We ran PET-OMat-S (machine-learned potential) on BeGeP2 (I-42d) (+1.5% uniaxial strain along [001]) (remark: without LO-TO splitting) and found that its top zone-centre optical mode is 594 cm⁻¹. When CsCl-type LaIn (Pm-3m) is calculated with DFT-PBEsol (remark: without LO-TO splitting), the top zone-centre optical mode is 104 cm⁻¹. We ran SevenNet-0 (machine-learned potential) on Pb3Zr2Se7 (I4/mmm, #139) (remark: without LO-TO splitting) and found that its top zone-centre optical mode is 235 cm⁻¹. We ran DFT-PBEsol on rock-salt MgSe (Fm-3m) (-1.2% biaxial strain in the (111) plane) (remark: without LO-TO splitting) and found that its top zone-centre optical mode is 200 cm⁻¹. We ran DFT-r2SCAN on CoNiSi4 (P4/mmm, #123) (remark: without LO-TO splitting) and found that its top zone-centre optical mode is 437 cm⁻¹. When GaBP2 (R3m, #160) ((0001) in-plane biaxial strain of -1.6%) is calculated with DFT-PBE (remark: without LO-TO splitting), the top zone-centre optical mode is 713 cm⁻¹. When LaSc (P4/mmm) (-2% biaxial strain in the (001) plane) is calculated with optB88-vdW (remark: without LO-TO splitting), the top zone-centre optical mode is 146 cm⁻¹. We ran DFT-PBE on CuS (F-43m, #216) (remark: without LO-TO splitting) and found that its top zone-centre optical mode is 266 cm⁻¹. In the lab, CuS (P63/mmc) shows a highest zone-centre phonon of 475 cm⁻¹ (film, Raman spectroscopy). When HfSb (Pm-3m) (on the lattice of HfPb) is calculated with DFT-PBE (remark: without LO-TO splitting), the top zone-centre optical mode is 106 cm⁻¹. When Ag4BN2Cl (P4/mmm, #123) is calculated with MACE-MPA-0 (machine-learned potential) (remark: without LO-TO splitting), the top zone-centre optical mode is 1508 cm⁻¹. We ran PBE+D3 on Al2NP (R3m, #160) (remark: without LO-TO splitting) and found that its top zone-centre optical mode is 640 cm⁻¹. When TaRuCo2 (P4/mmm, #123) is calculated with DFT (LDA) (remark: without LO-TO splitting), the top zone-centre optical mode is 246 cm⁻¹.